{"formula": "O3-type sodium thiochromite", "xc": "SevenNet-l3i5 (machine-learned potential)", "mean atomic volume [Å³ per atom]": 18, "expt.": "volume = 17.77 Å³/atom (300 K, diffraction)"}
{"formula": "chalcopyrite SnCdSb2", "case": "Au_Cd, biaxial ε∥ = +0.75% on (001), doping level 1/8", "xc": "r2SCAN meta-GGA", "remark": "doubtful: it includes the strain energy of another functional's geometry", "ΔE_sub [eV]": 0.5}
{"formula": "orthorhombic WTa", "sg": "Cmmm, no. 65", "case": "(010) facet, 11.6-Å-thick slab", "xc": "vdW-DF-cx", "remark": "doubtful: it includes the strain energy of another functional's geometry", "surface energy per unit area [J/m^2]": 3.3}
{"formula": "Al", "sg": "Fm-3m", "xc": "MEAM (force field)", "mean atomic volume [Å³ per atom]": 17, "expt.": "volume = 16.41 Å³/atom (diffraction)"}
{"formula": "monoclinic In2TeSe", "sg": "Cm, no. 8", "case": "nanosheet, number of layers: 2", "xc": "rev-vdW-DF2", "ionization potential (IP) [eV]": 5.5}
{"formula": "tetragonal tin monophosphide", "case": "(100) facet, 7.7-Å-thick slab", "xc": "DFT (PBE)", "remark": "doubtful", "near-Fermi-level density of states (DOS, window half-width ≈ 0.2 eV) [states/eV per atom]": 0.387}
{"formula": "trigonal ZnCd2O3", "sg": "P-3m1, no. 164", "xc": "DFT (PBEsol)", "mean atomic volume [Å³ per atom]": 12}
{"formula": "rhombohedral SiSn", "sg": "R3m, no. 160", "xc": "DFT (PBE)", "unit-cell edge length a [angstrom]": 4.271, "c [angstrom]": 42.41}
{"formula": "orthorhombic Ni2FeMn", "sg": "Pmmm, no. 47", "case": "(110) facet, 4.2-Å-thick slab", "xc": "DFT (PBE)", "near-Fermi-level density of states (DOS, window half-width ≈ 0.2 eV) [states/eV per atom]": 0.925, "DOS spin polarization near EF [%]": -63.10, "maximum atom-resolved spin moment [Bohr magnetons]": 3.739}
{"formula": "monoclinic Al2GaInO6", "sg": "Cm, no. 8", "xc": "AM05", "formation enthalpy [eV atom⁻¹]": -2.3}
{"formula": "Cd6SeS2Te3", "sg": "P31m", "xc": "PW91", "remark": "doubtful: it includes the strain energy of another functional's geometry", "mixing enthalpy with respect to P3m1 Cd2STe and P3m1 Cd2SeTe [meV/atom]": -0.997}
{"formula": "In4Al2P3As3", "sg": "Cm", "xc": "PET-OMat-S+D3(BJ) (machine-learned potential)", "formation enthalpy [eV atom⁻¹]": -0.3}
{"formula": "orthorhombic SnSiO4", "sg": "Cmmm, no. 65", "case": "(010) facet, 9.8-Å-thick slab", "xc": "r2SCAN meta-GGA", "electron affinity χ [eV]": 5.2}
{"formula": "Si2CGe", "sg": "Pmc21", "case": "neutral Ge-on-Si antisite (site 1 of 2), 32-atom cell, from the pure elements", "xc": "SevenNet-0 (machine-learned potential)", "remark": "doubtful: it relaxed to a cell whose proportions differ from the given one's by over 8%", "E_f [eV]": 0.5}
{"formula": "tetragonal Pb2SnLa", "sg": "P4/mmm, no. 123", "xc": "r2SCAN meta-GGA", "remark": "doubtful: it includes the strain energy of another functional's geometry", "formation enthalpy [eV atom⁻¹]": -0.6}
{"formula": "La8O4SeS7", "sg": "P1", "xc": "MACE-MPA-0 (machine-learned potential)", "formation enthalpy [eV atom⁻¹]": -2.7}